Simulation summary

PET-OMat-S (machine-learned potential) run on Fe2PdMn [#156] (remark: not the ground state) finished: bulk modulus = 97 GPa
HSE06 run on KSb2NbO6 [#99] finished: calculated band gap = 1.71 eV
PBEsol run on Co2AgCu2 [C2/m], +2% uniaxial strain along [001] finished: volume = 12.2 Å³ per atom
PBEsol run on γ′-Ni4N finished: bulk modulus = 236 GPa
PBE run on CdSb2 [Pna21] finished: electron effective mass = 0.11 electron masses
PBE run on HgMgSeTe [P4/mmm] finished: formation energy = -0.48 eV per atom
HSE06@PBE run on Si2GeN4 [#11], -1% uniaxial strain along [010] finished: calculated band gap = 5.31 eV
PBE+D3(BJ) run on stishovite (SiO2) [P42/mnm] finished: calculated band gap = 5.03 eV; vs experiment: optical gap 8.75 eV (single crystal, 290 K, optical absorption threshold)
SCAN run on AlInN2 [P4/mmm] finished: electron effective mass = 0.18 electron masses
HSE06 run on CaSnF2I2, freestanding sheet finished: calculated smallest direct gap = 3.651 eV
PBE run on ordered Ta1.5Nb1.5Si [#155] finished: volume = 16.8 Å³ per atom
SevenNet-l3i5 (machine-learned potential) run on SnGe2Se3 [P3m1] (remark: without LO-TO splitting) finished: highest zone-center phonon = 198 cm⁻¹
PBE run on CoRh [#12], on the lattice of RuRh finished: mean distance to the nearest neighbour = 2.643 Å, mean distance from the Co site to its 12 nearest neighbours = 2.690 Å
PBEsol run on quartz-type GeO2, -0.75% uniaxial strain along [1-100] finished: energy relative to the unstrained cell = 0.201 meV/atom, uniaxial stress, positive in tension = -0.353 GPa
r2SCAN run on La2TeI2, freestanding sheet finished: calculated band gap = 0.00 eV
r²SCAN+rVV10 run on Sr2SbVO6 [#123] finished: magnetic moment = 0.17 μB per atom
MACE-MPA-0 (machine-learned potential) run on InBiO2 [#99] finished: lowest optical phonon at the zone centre (negative if imaginary) = 72.19 cm⁻¹
HSE06@PBE run on vacancy-ordered double perovskite Cs2SnBr6 [Fm-3m] finished: calculated smallest direct gap = 2.361 eV
GW (G0W0@PBE) run on 2H-SiC, +0.75% shear strain between [1-100] and [0001] finished: calculated band gap = 3.12 eV; vs experiment: unstrained SiC (2H, P63mc): band gap 3.2 eV
r2SCAN run on ZrSi2O6 [#21] finished: volume = 17.1 Å³ per atom
PBE run on double perovskite LiLa2RuO6 (remark: not the ground state) finished: largest spin moment on one atom = 1.476 μB; vs experiment: ordered moment 2.2 μB (powder, for Ru, neutron diffraction)
PBE run on HfZrGe2O8 [#82], -2% biaxial strain in the (001) plane finished: lattice constant a = 4.801 Å, lattice constant c = 10.84 Å, density = 7.216 g/cm³, mean distance to the nearest neighbour = 1.834 Å, shortest distance from Zr to its first shell of neighbours = 2.115 Å, longest distance from Zr to its first shell of neighbours = 2.306 Å
PBEsol run on Mn2Fe2N [Cmmm], -0.75% uniaxial strain along [001] finished: longest distance from Mn to its first shell of neighbours = 1.937 Å, mean transverse strain = 0.175 %
PET-MAD-S 1.6 (machine-learned potential) run on CdZn5O6 [#8], +1.6% uniaxial strain along [001] finished: volume = 12.5 Å³ per atom
r2SCAN run on Ni2Ge [#194] finished: lattice constant a = 3.980 Å, lattice constant c = 5.036 Å, density = 9.135 g/cm³, mean distance to the nearest neighbour = 2.371 Å; vs experiment: a = 3.96 Å (NiAs type)
LDA run on MgCdHgSe3 [#156] (remark: doubtful: the gap is so narrow that the bands may be inverted) finished: hole mass (harmonic mean over directions) = 0.077 m_e
PBEsol run on MgCrO2 [#166] (remark: not the ground state) finished: magnetic moment = 0.54 μB per atom
PBE run on GeZr2O6 [#5] finished: shortest distance from O to its first shell of neighbours = 1.774 Å, longest distance from O to its first shell of neighbours = 1.970 Å
GW (G0W0@PBE) run on Mo2SSe2Te [P3m1], +1.5% biaxial strain in the (0001) plane (remark: doubtful) finished: calculated smallest direct gap = 2.694 eV
PBEsol run on K2Sb2ZrS6 [#147] (remark: doubtful) finished: hole mass (harmonic mean over directions) = 0.467 m_e
SevenNet-l3i5 (machine-learned potential) run on ordered Cd0.25Zn0.75Te [#156], +0.5% uniaxial strain along [0001] finished: volume = 31.4 Å³ per atom
AM05 run on HfSiO4 [#46], +0.5% uniaxial strain along [100] (remark: doubtful) finished: hole mass (harmonic mean over directions) = 2.101 m_e